First-principles data

## HfTiGa4 (space group I-4m2)
DFT-r2SCAN results
calculated bandgap: 0.00 eV

## CsNaBiS2 (space group Pc)
DFT-HSE06 results
calculated bandgap: 2.29 eV

## Na2Cd2S3 (space group R-3m)
HSE06+D3 results
calculated bandgap: 2.49 eV

## SrLaAsS (space group R3m)
r2SCAN+rVV10 results
calculated bandgap: 0.98 eV

## Ca24Mg7PtO32 (space group C2/m)
PBE0 results
calculated bandgap: 4.12 eV

## MoFeSi (space group Cmcm)
DFT-HSE06 results
calculated bandgap: 0.00 eV

## ordered In0.2Ga0.8Sb (space group I-4)
DFT-HSE06 results
calculated bandgap: 0.62 eV

## ScHf2TiC4 (space group R-3m)
DFT-r2SCAN results
calculated bandgap: 0.00 eV

## Cu3ZnGa2Si5AsP12 (space group I-4)
DD-r2SCANH with spin-orbit coupling results
calculated bandgap: 1.16 eV

## CsHf6N8 (space group P-3m1)
DFT-HSE06 results
calculated bandgap: 0.00 eV

## BiAsO4 (space group C2/c)
DFT-HSE06 results
calculated bandgap: 3.87 eV

## W3Te2Se4 (space group Cmcm)
DFT-HSE06 results
calculated bandgap: 1.44 eV

## CdThSe3 (space group Cmcm)
DFT-HSE06 results
calculated bandgap: 1.71 eV

## InI (space group Cmcm)
optB86b-vdW results
calculated bandgap: 1.21 eV

## BiCuOS (space group P4/nmm)
DFT-HSE06 results
calculated bandgap: 1.43 eV
experiment: band gap 1.07 eV (powder, infrared diffuse reflectance)

## Cs2NiW3O12 (space group R32)
DFT-HSE06 results
calculated bandgap: 2.08 eV

## Mn4GaSe8 (space group F-43m)
DFT-HSE06 results
calculated bandgap: 0.00 eV

## Ag4TeO5 (space group C2/c)
DFT-HSE06 results
calculated bandgap: 1.00 eV

## CuBS2 (space group I-42d)
DD-r2SCANH with spin-orbit coupling results
calculated bandgap: 2.81 eV
experiment: optical gap 3.61 eV (at an unstated temperature, by diffuse reflectance, on a powder)

## Mg2Zn7InSbTeO16 (space group C2221)
DFT-HSE06 results
calculated bandgap: 3.27 eV

## Ge3MoTe3O2F16 (space group C2)
DFT-HSE06 results
calculated bandgap: 2.74 eV

## cotunnite-type BaF2
DFT-HSE06 results
calculated bandgap: 9.11 eV
experiment: BaF2 (Fm-3m): band gap 10.5 eV

## ZrWTeO8 (space group C2)
DFT-HSE06 results
calculated bandgap: 4.35 eV

## BAs (space group R3m)
HSE06+D3 results
calculated bandgap: 1.87 eV
experiment: BAs (zincblende, F-43m): band gap 1.82 eV

## HgBe2Te3 (space group Pmn21)
DFT-HSE06 results
calculated bandgap: 1.55 eV

## NiV2O6 (space group C2/m)
DFT-r2SCAN results
calculated bandgap: 1.89 eV

## CsSn15Te15F (space group P1)
r2SCAN+rVV10 results
calculated bandgap: 0.52 eV

## BiFe2O5 (space group Pbam)
r2SCAN+U results
calculated bandgap: 0.00 eV

## Ir3AuSn4 (space group P63/mmc)
DFT-r2SCAN results
calculated bandgap: 0.00 eV

## Rb3Zn4InF12 (space group Im-3m)
DFT-HSE06 results
calculated bandgap: 4.75 eV

## SrCa2O3 (space group P-3m1)
DFT-HSE06 results
calculated bandgap: 5.00 eV

## Rb2Bi2Hf3S10 (space group P42/m)
DFT-HSE06 results
calculated bandgap: 2.15 eV